DFT results

Task: estimate the HSEsol result for ThSbSe (P4/nmm, No. 129).
Answer: volume 25.9 Å³ per atom

Task: estimate the r2SCAN+rVV10 result for InAuSe2 (I-42m, No. 121).
Answer: volume 27.7 Å³ per atom

Q: What does HSE give for zabuyelite (lithium carbonate)?
A: The volume is 10.0 Å³ per atom.
Measurements on it find a volume of 9.74 Å³/atom (diffraction).

Q: What does r²SCAN give for MgLiK2H6 (Fm-3m, No. 225)?
A: The volume is 12.8 Å³ per atom.

Task: estimate the r²SCAN result for USc2RhC4 (Immm).
Answer: volume 12.4 Å³ per atom

Task: estimate the HSE result for NiRb2F5 (P4/mmm, No. 123).
Answer: volume 18.7 Å³ per atom

Q: What does r²SCAN give for Mg2BN2H (C2/m)?
A: The volume is 16.3 Å³ per atom.

Task: estimate the r²SCAN result for Zn3OsLi2 (P-3m1, No. 164).
Answer: volume 13.6 Å³ per atom

Task: estimate the r²SCAN result for Sn4RhMn (I422, No. 97).
Answer: volume 20.2 Å³ per atom

Task: estimate the rev-vdW-DF2 result for Pt2KSe3 (R-3m, No. 166).
Answer: volume 25.3 Å³ per atom

Q: What does rev-vdW-DF2 give for TaTe2 (tantalum ditelluride) (R3m, No. 160)?
A: The volume is 26.8 Å³ per atom.
As measured, TaTe2 (C2/m) has a volume of 26.32 Å³/atom (diffraction).

Q: What does r²SCAN give for CaGd2TlN (P4/mmm)?
A: The volume is 23.1 Å³ per atom.